Computed values

Q: What does SevenNet-l3i5 (machine-learned potential) give for rock-salt FeN (remark: not the ground state)?
A: The ΔE$_f$ is 0.2 eV atom⁻¹.

Task: estimate the DFT (PBEsol) result for ScAlO3 (R3) (R3 order with 62% unlike pairs) (remark: doubtful).
Answer: average electron effective mass 4.73 m_e

Task: estimate the DFT (PBE) result for O$_{10}$SbTa$_3$ (Pm).
Answer: ΔE$_f$ -2.4 eV atom⁻¹

Q: What does DFT (PBEsol) give for B$_2$Ba$_2$CaO$_6$ (C2/m) ((001) in-plane biaxial strain of -1%)?
A: The longest O bond length in the first coordination shell is 1.391 Å and the relative change in the (001) interplanar spacing is 1.141 %.

Task: estimate the optB88-vdW result for AsF$_8$Ta (Cmmm) (remark: doubtful).
Answer: reciprocal of the direction-averaged inverse hole effective mass 2.827 m_e

Task: estimate the LDA (VWN) result for VHfS4 (C2/m).
Answer: magnetic moment per atom 0.2 μB/atom

In the lab, PbTiO3 (P4mm) shows a volume of 12.67 Å³/atom (158 K, diffraction).
Task: estimate the DFT (PBE) result for cubic PbTiO3 (Pm-3m) (started as Pm-3m).
Answer: cell volume per atom 13 A^3/atom

Q: What does DFT (PBE) give for Co$_2$NiPt (C2/m) ((001) in-plane biaxial strain of +1.2%)?
A: The average DOS within approximately ±0.2 eV of the Fermi level is 1.068 states/eV per atom, the average electron speed at the Fermi level is 3.015 10⁵ m/s, the spin polarization around the Fermi energy is -67.47 % and the highest spin moment of any atom is 1.822 μB.

Q: What does HSE06 hybrid DFT give for Li2Mn3GaO8 (R-3m)?
A: The magnetic moment per atom is 0.6 μB/atom.

Q: What does DFT (PBEsol) give for ordered InTe$_{0.5}$S$_{0.5}$ (Ima2) (uniaxial strain ∥ [100]: -1%)?
A: The cell volume per atom is 27 A^3/atom.

Task: estimate the r2SCAN meta-GGA result for GaLu$_3$O$_6$ (R3) (lattice fixed to that of GaSc$_3$O$_6$).
Answer: average electron effective mass 0.41 m_e

Q: What does DFT (PBEsol) give for Hf$_2$NbO$_6$ (P-3m1) (uniaxial strain ∥ [0001]: -2.4%) (remark: doubtful: the average over energy may be far from the value at the Fermi level itself, and can even change the other way)?
A: The average DOS within approximately ±0.2 eV of the Fermi level is 0.719 states/eV per atom.

Q: What does r2SCAN meta-GGA give for CsCl-type CsAu (Pm-3m)?
A: The average electron effective mass is 0.26 m_e.

Task: estimate the DFT-LDA result for GeO$_8$Ti$_3$ (P312) (remark: doubtful).
Answer: reciprocal of the direction-averaged inverse hole effective mass 1.675 m_e

Experiment gives NZr (Fm-3m) a formation enthalpy of -87 kcal/mol (298 K).
Q: What does MACE-MPA-0 (machine-learned potential) give for NZr (P-6m2)?
A: The ΔE$_f$ is -1.4 eV atom⁻¹.

Q: What does SevenNet-l3i5 (machine-learned potential) give for NbMo2Se4 (C2/m) (+1% uniaxial strain along [001])?
A: The cell volume per atom is 20 A^3/atom.